Calculated properties

When tetragonal NH4At2 (P4_2/nmc) is calculated with r2SCAN+rVV10, the theoretical energy gap is 0.00 eV.
When rhombohedral YTb3Na4Se8 (R-3m) is calculated with HSE06 (remark: 4f levels left out), the theoretical energy gap is 2.61 eV.
When trigonal BaGeWO6 (P-31c) is calculated with HSE06, the theoretical energy gap is 3.84 eV.
When orthoferrite EuFeO3 (Pnma) is calculated with HSE06, the theoretical energy gap is 2.35 eV. Experiment gives EuFeO3 (Pnma) a band gap of 2.5 eV (film, spectroscopic ellipsometry).
When CsNaCoCl4 (P21/m) is calculated with HSE06, the theoretical energy gap is 4.71 eV.
When trigonal MgNdTlCl6 (P-31c) is calculated with HSE06 (remark: 4f levels left out), the theoretical energy gap is 5.05 eV.
We ran HSE06 on tetragonal RbCsH2Cl4 (I422) and found that its theoretical energy gap is 6.80 eV.
When monoclinic FeMg2Na3O6 (C2/m) is calculated with HSE06, the theoretical energy gap is 2.40 eV.
When triclinic C2H15MgNO11S (P-1) is calculated with HSE06, the theoretical energy gap is 7.35 eV.
We ran r2SCAN+rVV10 on monoclinic TiCe2Rb2Se6 (C2/m) and found that its theoretical energy gap is 0.00 eV.
We ran HSE06 on RbPdHBr6 (P-1) and found that its theoretical energy gap is 1.36 eV.
We ran HSE06 on orthorhombic ZrCuNaS3 (Cmcm) and found that its theoretical energy gap is 1.40 eV. Experiment gives it a band gap of 1.4 eV (powder, diffuse reflectance).
When monoclinic LiAsO2 (P2_1/c) is calculated with HSE06, the theoretical energy gap is 4.99 eV.
We ran HSE06 on tetragonal Zn4AsNBr2 (I-4) and found that its theoretical energy gap is 2.26 eV.
When Fe2Ga2S5 (P-3m1) is calculated with HSE06, the theoretical energy gap is 1.86 eV.
We ran r2SCAN on monoclinic CaBaP4O12 (P2_1/c) and found that its theoretical energy gap is 6.41 eV.